DFT results

When Nb5W4Co (space group P4/mmm, no. 123) ((100) plane strained biaxially by -3%) is calculated with SevenNet-0 (machine-learned potential) (remark: not the ground state), the volume per atom is 16.4 Å³/atom. When Nb2TaSiGe5 (space group C2, no. 5) ((001) plane strained biaxially by -2.4%) is calculated with HSE06 hybrid DFT, the volume per atom is 15.1 Å³/atom. We ran r2SCAN meta-GGA on TaPdCuIn (space group F-43m, no. 216) and found that its formation energy is -0.09 eV per atom. We ran HSE06 hybrid DFT on Cs2Na2NiPdSe4 (space group Pmm2, no. 25) and found that its CBM effective mass is 0.55 m₀. We ran HSE06 hybrid DFT on MoTiGaC (space group P-3m1, no. 164) (lattice fixed to that of MoCrGaC) and found that its electronic density of states near the Fermi level (within about 0.2 eV) is 0.198 states/eV per atom. We ran r2SCAN meta-GGA on Zn2SbV3O8 (space group R-3m, no. 166) (remark: not the ground state) and found that its formation energy is -2.02 eV per atom. When Mn5CoSi6 (space group Immm, no. 71) is calculated with HSE06 hybrid DFT (remark: not the ground state), the net magnetization is 1.03 Bohr magnetons per atom. When Ba2CuF6 (space group I4/mmm, no. 139) is calculated with HSE06 hybrid DFT (remark: doubtful: it includes the strain energy of another functional's geometry), the formation energy is -3.32 eV per atom. We ran PET-OMat-S (machine-learned potential) on Co3Bi (space group I4/mmm, no. 139) and found that its volume per atom is 13.7 Å³/atom. We ran mBEEF on BaSn (space group P4/mmm) and found that its volume per atom is 36.2 Å³/atom. Measurements on BaSn (Cmcm) find a volume of 38.53 Å³/atom (diffraction). We ran SOGGA on α-cobalt (space group P63/mmc, no. 194) (spin spiral, turn angle 90°) and found that its calculated Eg is 0.00 eV. Experimentally, Co (P63/mmc) has a band gap of 0 eV (a metal, no gap). When Ce2Rh3Al (space group R-3m, no. 166) is calculated with MACE-MPA-0 (machine-learned potential), the Voigt–Reuss–Hill shear modulus is 40.10 GPa, the Young's modulus E in the Hill approximation is 108.5 GPa, the elastic stiffness coefficient c11 is 196.6 GPa, the elastic stiffness coefficient c12 is 76.50 GPa, the elastic stiffness coefficient c13 is 89.48 GPa and the elastic stiffness coefficient c33 is 210.1 GPa. When NaAgTe (space group Cmme, no. 67) is calculated with r2SCAN meta-GGA (remark: doubtful: it includes the strain energy of another functional's geometry), the formation energy is -0.53 eV per atom. We ran HSE06 hybrid DFT on C6H14F2N2O10Sn2 (space group P-1, no. 2) (external pressure of 2 GPa) and found that its calculated direct gap Eg,dir is 3.764 eV and its hole effective mass mh* harmonically averaged over directions is 2.075 m₀. When SrTlO6Br (space group P312, no. 149) is calculated with r2SCAN meta-GGA, the incompressibility is 86 GPa. We ran r2SCAN meta-GGA on SnTe3 (space group P4/mmm) and found that its incompressibility is 49 GPa. We ran EAM (force field) on FeCo3Pt3 (space group R3m, no. 160) and found that its minimum optical phonon frequency ω_min at the Γ point (imaginary modes negative) is 36.69 cm^-1. When TiNi2Pt (space group P4/mmm, no. 123) (+3% biaxial (001) strain at constant perpendicular cell length) is calculated with N12 (remark: doubtful: the average over energy may be far from the value at the Fermi level itself, and can even change the other way), the electronic density of states near the Fermi level (within about 0.2 eV) is 0.725 states/eV per atom. We ran DFT (PBEsol) on FePt6Ni (space group P4/mmm, no. 123) and found that its electronic density of states near the Fermi level (within about 0.2 eV) is 1.134 states/eV per atom and its largest atomic spin magnetic moment is 3.133 Bohr magnetons. We ran MS2 on NaGaO2 (sodium gallate) (space group R-3m, no. 166) and found that its calculated direct gap Eg,dir is 1.484 eV. When ordered InAs0.5Sb0.5 (space group Ima2, no. 46) is calculated with r2SCAN meta-GGA, the volume per atom is 31.8 Å³/atom. We ran HSE06 hybrid DFT on MgGeSbAs (space group P1) (remark: doubtful: it includes the strain energy of another functional's geometry) and found that its formation energy is -0.16 eV per atom. We ran DFT-LDA on Zr2Si (dizirconium silicide) (space group P-62m, no. 189) (remark: doubtful: it includes the strain energy of another functional's geometry) and found that its total-energy difference E − E_P4/nmm is -36.11 meV per atom. We ran HSE06 hybrid DFT on Mo5Cu2 (space group C2/m, no. 12) (remark: doubtful: it includes the strain energy of another functional's geometry) and found that its formation energy is 0.39 eV per atom. We ran r2SCAN meta-GGA on LiAcFeH6 (space group P3m1, no. 156) (uniaxial [0001] strain of -1.5%, laterally clamped) and found that its CBM effective mass is 0.95 m₀. We ran OFR2 on Mg3TeSe2 (space group Immm) (-1% biaxial strain in the (010) plane) and found that its volume per atom is 21.5 Å³/atom. When CS2 (carbon disulphide) (space group Cmce, no. 64) (external pressure of 0.5 GPa) is calculated with HSE06+D3, the CBM effective mass is 1.12 m₀. We ran rev-vdW-DF2 on AgCrP2S6 (silver chromium thiophosphate) (space group P2/c, no. 13) (under uniaxial strain of +2.4% in the [001] direction) (remark: not the ground state) and found that its CBM effective mass is 1.50 m₀. When Mo4ZrSTe9 (space group Cm, no. 8) is calculated with HSE06 hybrid DFT (remark: doubtful: it includes the strain energy of another functional's geometry), the formation energy is -0.45 eV per atom. When Cd3MnS2Se2 (space group R-3m, no. 166) is calculated with N12, the spin polarization near EF is 49.34 % and the largest atomic spin magnetic moment is 4.105 Bohr magnetons. When GaBAs2 (space group Pmc21) is calculated with HSE06 hybrid DFT, the volume per atom is 17.8 Å³/atom. We ran MACE-MPA-0 (machine-learned potential) on Cd2Be3Se5 (space group I-4m2, no. 119) (remark: without LO-TO splitting) and found that its highest optical phonon frequency at Γ is 533 cm^-1.